Calculated properties

wurtzite InAs, -0.5% (11-20) biaxial strain by GFN1-xTB (tight binding) (remark: without LO-TO splitting) => top optical phonon 235 cm-1; vs lab value: InAs (P63mc): highest zone-centre phonon 217.2 cm⁻¹ (nanostructure, 78 K, Raman scattering)